At the r²SCAN+rVV10 level, rhombohedral ZrBr (zirconium(I) bromide) (space group R-3m) shows a zirconium 4d band centre (filled states only, Fermi level at zero) of -2.42 eV.

According to r²SCAN, GdLuHg2 (space group P4/mmm) has an EFG tensor eigenvalue Vzz for Hg of -4.32 ×10²¹ V/m², a (Vxx − Vyy)/Vzz at the Hg site of 0.00, an abs(CQ) for Hg of 40.5 MHz and a highest ν_NQR(Hg) of 20.2 MHz.

At the r²SCAN+rVV10 level, orthorhombic MgHgSe2 (space group Pmn21) shows an rms vibrational amplitude of Se in the a direction at 298 K of 0.139 Å, a r.m.s. amplitude of vibration of selenium parallel to the b axis at 298 K of 0.137 Å and an rms displacement of Se along c at 298 K of 0.140 Å.

At the r²SCAN+rVV10 with HSE06 band edges level, Gd replacing Y (Gd(Y)) in rhombohedral RbYS2 (space group R-3m) (in the growth that favours it most) shows a defect formation energy with EF halfway between the VBM and CBM of 0.05 eV.

According to r²SCAN + SOC, tetragonal Co2RhSi2 (space group P4/mbm) has a cobalt orbital moment m_orb for S ∥ c of 0.013 μ_B and an orbital magnetic moment of cobalt with spins along the a axis of 0.014 μ_B.

According to r²SCAN with HSE06 band edges, Cl replacing O (Cl(O)) in orthorhombic yttrium tungstate (site 8d at 0.16 0.14 0.21, in the growth that favours it most) has a defect formation energy with EF halfway between the VBM and CBM of 0.99 eV.

At the r²SCAN + SOC level, monoclinic NiPd6Pt2 (space group C2/m) shows a μ_orb of Ni (spins ∥ [1 0 −0.87]) of 0.047 μ_B, a μ_orb of Pt (spins ∥ [1 0 −0.87]) of 0.129 μ_B and a μ_orb of Pt (spins ∥ b) of 0.128 μ_B.

According to HSE, a Ba interstitial (Ba(i)) in tetragonal Ba3TiS5 (space group I4/mcm) (remark: further charges may be stable) has a (2+/+) thermodynamic transition level above the valence band edge of 1.55 eV and a (2+/+) thermodynamic transition level below the conduction band edge of 0.65 eV.

At the r²SCAN level, tetragonal CaIrPtSi2 (space group I-4m2) shows an abs(CQ) for Ir of 227 MHz, a highest ν_NQR(Ir) of 114 MHz, an EFG tensor eigenvalue Vzz for Pt of -4.61 ×10²¹ V/m², a (Vxx − Vyy)/Vzz at the Pt site of 0.00 and a (Vxx − Vyy)/Vzz at the Si site of 0.75.

At the r²SCAN + SOC level, orthorhombic V3MoRh2 (space group Cmmm) shows an anisotropy constant K of 0.0044 MJ/m³ and a magnetic anisotropy ΔE of 0.0008 meV per magnetic atom.

At the r²SCAN with HSE06 band edges level, a Ba interstitial (Ba(i)) in monoclinic BaMo3O10 (barium trimolybdate) (space group P21/c) (in the growth that favours it most) (remark: further charges may be stable) shows a defect formation energy with EF halfway between the VBM and CBM of 1.96 eV.

According to r²SCAN, glassy Ta62Nb6B26N6 (remark: a learned potential made the glass) has a Young's modulus E of 215.570 GPa.

At the HSE06 + SOC level, hole transport in rhombohedral Cd4ZnO5 (space group R3m) shows a S (300 K, doping 1e+18 cm⁻³) of 634 μV K⁻¹, a S (300 K, doping 1e+19 cm⁻³) of 436 μV K⁻¹, a S (300 K, doping 1e+20 cm⁻³) of 240 μV K⁻¹ and a S (300 K, doping 1e+21 cm⁻³) of 85 μV K⁻¹.

According to r²SCAN+U, Bi2MnTeO8 (space group C2/m) has a mean atomic volume of 14 Å³/atom.

At the r²SCAN level, the 193Ir Mössbauer spectrum of Sc2RhIr (space group P4/mmm) shows a Mössbauer quadrupole splitting of iridium of -0.18 mm/s, an EFG tensor eigenvalue Vzz for Ir of -1.17 ×10²¹ V/m² and a (Vxx − Vyy)/Vzz at the Ir site of 0.00.

At the r²SCAN level, CrRu6Ga5 (space group Immm) shows a T_Curie of 90 K, a magnetic transition temperature (MFA) of 112 K, a paramagnetic Curie–Weiss temperature of 112 K and a magnon bandwidth of 39 meV.

At the r²SCAN + SOC level, monoclinic CoNbTe2 (space group P21/c) shows a μ_orb of Co (spins ∥ [0.95 0 1]) of 0.075 μ_B, a μ_orb of Nb (spins ∥ [0.95 0 1]) of -0.004 μ_B, a μ_orb of Co (spins ∥ [−0.97 0 1]) of 0.071 μ_B and a μ_orb of Nb (spins ∥ [−0.97 0 1]) of -0.008 μ_B.

At the r²SCAN level, orthorhombic Ca3Au2In9 (space group Immm) shows an EFG tensor eigenvalue Vzz for Au of -4.24 ×10²¹ V/m², a (Vxx − Vyy)/Vzz at the Au site of 0.59, an abs(CQ) for Au of 56.0 MHz and a highest ν_NQR(Au) of 29.6 MHz.

At the r²SCAN level, the Mössbauer hyperfine parameters of 121Sb in monoclinic Y4GaSb (space group C2/c) shows a δIS (Sb, rel. to InSb) of 1.49 mm/s, a nuclear quadrupole coupling constant of antimony of -4.04 mm/s, an EFG tensor eigenvalue Vzz for Sb of 9.21 ×10²¹ V/m² and a (Vxx − Vyy)/Vzz at the Sb site of 0.56.

According to GW (G0W0@HSE06), monoclinic Cu2HgSnTeSe3 (space group Cm) has a theoretical electronic band gap of 0.4 eV.

According to HSE, monoclinic Li3ScTi2Se6 (space group C2/m) has a theoretical direct band gap of 1.57 eV.

At the r²SCAN level, tetragonal La2Rh3IrGa4 (space group P-4m2) shows an EFG tensor eigenvalue Vzz for Ir of 9.12 ×10²¹ V/m² and a (Vxx − Vyy)/Vzz at the Ir site of 0.00.

At the r²SCAN + SOC level, rhombohedral CoPd (space group R-3m) shows an orbital magnetic moment of palladium with spins along the a axis of 0.029 μ_B.

According to r²SCAN, orthorhombic La5Ni (space group Cmcm) has an average Bader volume per La atom of 34.3 Å^3 and an average Bader volume per Ni atom of 25.0 Å^3.

According to r²SCAN, monoclinic Sm3SbO3 (space group C2/m) has a polaron mass for electrons of 2.2 m₀.

Experiment gives CuO (C2/c) a volume of 9.85 Å³/atom (diffraction). At the HSE level, monoclinic copper(II) oxide (space group C2/c) shows a mean atomic volume of 11 Å³/atom.

According to HSE, F replacing S (F(S)) in 1T-platinum(IV) sulfide (remark: further charges may be stable) has a (+/0) thermodynamic transition level above the valence band edge of 0.47 eV and a (+/0) thermodynamic transition level below the conduction band edge of 0.75 eV.

At the r²SCAN + SOC level, orthorhombic KMnF3 (potassium manganese trifluoride) (space group Pnma) shows a μ_orb of Mn (spins ∥ b) of 0.002 μ_B and a manganese orbital moment m_orb for S ∥ c of 0.002 μ_B.

According to r²SCAN + SOC, tetragonal FeAgZn4 (space group P4/mmm) has an iron orbital moment m_orb for S ∥ c of 0.058 μ_B and an orbital magnetic moment of iron with spins along the a axis of 0.065 μ_B.

At the HSE06 + SOC level, electrons in LaHBr2 (space group P63/mmc) shows a S (300 K, doping 1e+18 cm⁻³) of -498 μV K⁻¹, a S (300 K, doping 1e+19 cm⁻³) of -302 μV K⁻¹, a S (300 K, doping 1e+20 cm⁻³) of -134 μV K⁻¹ and a S (300 K, doping 1e+21 cm⁻³) of -75 μV K⁻¹.

According to r²SCAN+rVV10 with HSE06 band edges, the CuGaS2(101) [I-42d]/ZnGeP2(101) [I-42d] interface, lattice match 2 (remark: this method missed its lab check) has a VBM of CuGaS2 relative to ZnGeP2 of -0.54 eV and a CBM of CuGaS2 relative to ZnGeP2 of -0.22 eV.

According to r²SCAN, the 193Ir Mössbauer spectrum of Ca2NbIr3 (space group P63/mmc) has a Mössbauer quadrupole splitting of iridium of 5.08 mm/s, an EFG tensor eigenvalue Vzz for Ir of 32.6 ×10²¹ V/m² and a (Vxx − Vyy)/Vzz at the Ir site of 0.27.